When CrC6O6 (Pnma) is measured, the volume is 15.90 Å³/atom (diffraction). orthorhombic CrC₆O₆ (Pnma, #62) was studied in r2SCAN+D3 (remark: D3 may have made this false), where its volume equals 14 Å³ per atom.

Within revPBE, orthorhombic RbCuZrSe₃ (Cmcm, #63) is found to have a volume of 27 Å³ per atom.

When CsDyCdSe3 (Cmcm) is measured, the volume is 31.00 Å³/atom (153 K, diffraction). Within vdW-DF3-opt2, orthorhombic CsDyCdSe₃ (Cmcm, #63) is found to have a volume of 31 Å³ per atom.

Experimentally, LiCrGe2O6 (P21/c) has a volume of 10.79 Å³/atom (295 K, diffraction). LiCrGe₂O₆ pyroxene was studied in SCAN, where its volume equals 11 Å³ per atom.

Experiment gives AlVTe2O8 (P21/c) a volume of 13.05 Å³/atom (298 K, diffraction). AlVTe2O8 (P21/c) was studied in BEEF-vdW, where its volume equals 14 Å³ per atom.

As measured, Na2B4O7 (P-1) has a volume of 11.34 Å³/atom (298 K, diffraction). Within HSE06+D3, α-Na₂B₄O₇ is found to have a volume of 11 Å³ per atom.

As measured, Cs (Im-3m) has a volume of 111.66 Å³/atom (78 K, diffraction). fcc Cs was studied in optB88-vdW, where its volume equals 104 Å³ per atom.

Experiment gives MgTi2O5 (Cmcm) a volume of 11.37 Å³/atom (diffraction). Within DFT (r2SCAN), pseudobrookite MgTi₂O₅ is found to have a volume of 11 Å³ per atom.

When HoPt2 (Fd-3m) is measured, the volume is 18.19 Å³/atom (diffraction). cubic Laves phase HoPt₂ was studied in RPBE, where its volume equals 19 Å³ per atom.

Within revPBE, Ba9SrTi10O30 (P4) is found to have a volume of 14 Å³ per atom.

In the lab, CuNb3O8 (P21/c) shows a volume of 11.67 Å³/atom (diffraction). Within PBE0, monoclinic CuNb₃O₈ (P2₁/c, #14) is found to have a volume of 12 Å³ per atom.

In experiments on K2Mo3O10 (C2/c), the volume is 16.02 Å³/atom (diffraction). monoclinic K₂Mo₃O₁₀ (C2/c, #15) was studied in r2SCANh, where its volume equals 16 Å³ per atom.

CoP2 (P21/c) was studied in vdW-DF3-opt2, where its volume equals 13 Å³ per atom.

Experimentally, YbCl2 (Pbca) has a volume of 25.61 Å³/atom (diffraction). Within r2SCAN+D3, YbCl2 (Pbca) is found to have a volume of 24 Å³ per atom.

Experimentally, CoCl2 (R-3m) has a volume of 21.09 Å³/atom (diffraction). Within PBE0, CdCl2-type CoCl2 (R-3m) is found to have a volume of 24 Å³ per atom.

Experiment gives B6O (R-3m) a volume of 7.34 Å³/atom (diffraction). B6O (R-3m) was studied in DFT (PBEsol), where its volume equals 7 Å³ per atom.